Calculated properties

| Compound | Space group | Functional | Calculated band gap [eV] | experiment |
|---|---|---|---|---|
| Na3(BF4)F2 | I-4 | hybrid DFT (HSE06) | 8.16 | - |
| molybdenum ruthenium phosphide (MoRuP2) | P63/mmc | DFT (r2SCAN) | 0.00 | - |
| zincblende manganese monoselenide | - | hybrid DFT (HSE06) | 3.26 | MnSe (F-43m): band gap = 3.4 eV (film) |
| Cs3(PF6)2I | R-3c | DFT (r2SCAN) | 4.73 | - |
| cesium copper scandium iodide (Cs2CuScI6) | Fm-3m | DD-RSH-CAM with spin-orbit coupling | 3.73 | - |
| Ag5Sn | R32 | DFT (r2SCAN) | 0.00 | - |
| CH3NH3SnI3 | Pm | hybrid DFT (HSE06) | 0.85 | - |
| MnSe2 | Pnnm | hybrid DFT (HSE06) | 0.45 | - |